{"compound": "hexagonal As7 Nb9 Pd1", "space_group": "P-6", "method": "r2SCAN", "volume [Å^3/atom]": 16.9, "expt.": "volume 16.84 Å³/atom (295 K, diffraction)"}
{"compound": "orthorhombic Br", "space_group": "Cmcm", "system": "ISPIN = 1", "method": "r2SCAN+rVV10", "volume [Å^3/atom]": 31.0, "expt.": "Br (Cmce): volume 32.99 Å³/atom (170 K, diffraction)"}